Computed values

formula; space group; case; method; remark; result; expt.
β-quartz GeO₂; #180; -; SevenNet-0 (machine-learned potential); -; volume per atom 16.8 Å^3/atom; GeO2 (P42/mnm): volume = 9.21 Å³/atom (diffraction)
V₂WMoS₈; #187; -; LDA+U; -; "density of states within about 0.4 eV of the Fermi energy 0.124 states/eV per atom; degree of spin polarisation around EF 9.75 %; maximum local spin moment 1.135 μ_B"; -
HfZr2N3; Cmcm; -1% biaxial strain in the (001) plane; PET-OMAD-S (machine-learned potential); -; volume per atom 11.4 Å^3/atom; -
GeS; #160; -; rev-vdW-DF2; -; "a-axis lattice constant 3.798 angstrom; c 9.823 angstrom; theoretical density 4.251 g/cc; avg. NN distance rNN 2.559 angstrom; smallest first-neighbour distance of germanium 2.559 angstrom; longest Ge bond length in the first coordination shell 2.559 angstrom"; GeS (amorphous): density = 3.31 g/cm³
SnGe₂Si₂; #8; (001) in-plane biaxial strain of +1.5%; SevenNet-0 (machine-learned potential); -; "strain energy Es 2.682 meV/atom; ⟨σ∥⟩ (tension positive) 1.174 GPa"; -
Cs₂Pt₃S₂Se₂; #42; -3% strain applied along the [100] axis; LDA; doubtful; electron effective mass m* 1.01 m₀; -
Si₇C; #38; (001) in-plane biaxial strain of -1.2%; MS2; -; density of states within about 0.2 eV of the Fermi energy 0.038 states/eV per atom; -
HfNbO₄; #7; -; PET-OMat-S (machine-learned potential); -; bulk modulus 202 GPa; -